DFT results

MgSe in Cmc2₁, #36 was studied in GGA-PBEsol, where its speed of sound (shear waves, polycrystal) equals 2.104 km/s and its θ_D from elastic constants equals 237.7 K.
Within GGA-PBEsol, CdHgSe2 in P-4m2 is found to have a cell volume per atom of 28.6 Å3/atom.
Experimentally, Au (Fm-3m) has a shear modulus of 27 GPa (approximate value) and a Young's modulus of 78 GPa (isotropic). Within EAM (force field), 4H-Au is found to have a G_H of 27.98 GPa, an E_Hill of 79.48 GPa, an elastic constant C11 of 210.0 GPa, an elastic constant C12 of 155.7 GPa, an elastic constant C13 of 135.4 GPa and an elastic constant C33 of 223.8 GPa.
Within GGA-PBEsol, Ti4CN3 in P4/mmm is found to have a resistivity ρ at 300 K of 16.7 μΩ·cm.
CaNi₂P₂ in I4/mmm, #139 was studied in r²SCAN, where its N(E) within ~0.2 eV of E_F equals 0.418 states/eV per atom, its directionally averaged bare plasma frequency equals 4.704 eV, its ab-plane unscreened plasma frequency equals 4.380 eV, its Drude plasma energy ħω_p along the c axis equals 5.291 eV, its bulk resistivity × MFP, directional mean equals 12.23 10⁻¹⁶ Ω m² and its in-plane ρ_0 × λ (⊥ c) equals 13.64 10⁻¹⁶ Ω m².
Cu2RhPt in I4/mmm was studied in GGA-PBE, where its N(E) within ~0.2 eV of E_F equals 1.533 states/eV per atom and its Fermi-surface average of v_F equals 2.419 10⁵ m/s.
Within r²SCAN, B2 RhAl (-0.5% [111] uniaxial strain) is found to have a N(E) within ~0.2 eV of E_F of 0.235 states/eV per atom, a Fermi-surface average of v_F of 5.656 10⁵ m/s, a directionally averaged bare plasma frequency of 4.976 eV, an ab-plane unscreened plasma frequency of 4.982 eV, a Drude plasma energy ħω_p along the c axis of 4.965 eV and a bulk resistivity × MFP, directional mean of 17.28 10⁻¹⁶ Ω m².
When V (Im-3m) is measured, the bulk modulus is 162 GPa. V in Im-3m was studied in LDA, where its K_0 equals 210 GPa.
hexagonal WC in P6̄m2, #187 (+1% (0001) biaxial strain) was studied in GGA-PBE, where its in-plane ρ_0 × λ (⊥ c) equals 23.75 10⁻¹⁶ Ω m², its bulk resistivity × MFP, c direction equals 31.95 10⁻¹⁶ Ω m², its E(ε) − E(0) equals 5.512 meV per atom and its mean in-plane normal stress in the tension-positive convention equals 8.357 GPa.
In the lab, AlN (wurtzite, P63mc) at ambient pressure shows a band gap of 6.2 eV (298 K). Within PBE0@PBE, AlN (pressure: 4.5 GPa) is found to have a computed E_g of 6.38 eV.
When K (Im-3m) is measured, the electron–phonon coupling constant is 0.13 (empirical, from tunnelling, Tc and specific heat). body-centered cubic K was studied in r²SCAN, where its λ_e-ph equals 0.099 and its electron mean free path (EMFP) at 300 K equals 68.30 nm.
B2AsSb in P-4m2 (-2.25% biaxial strain in the (001) plane) was studied in PBE0, where its computed direct band gap equals 2.296 eV.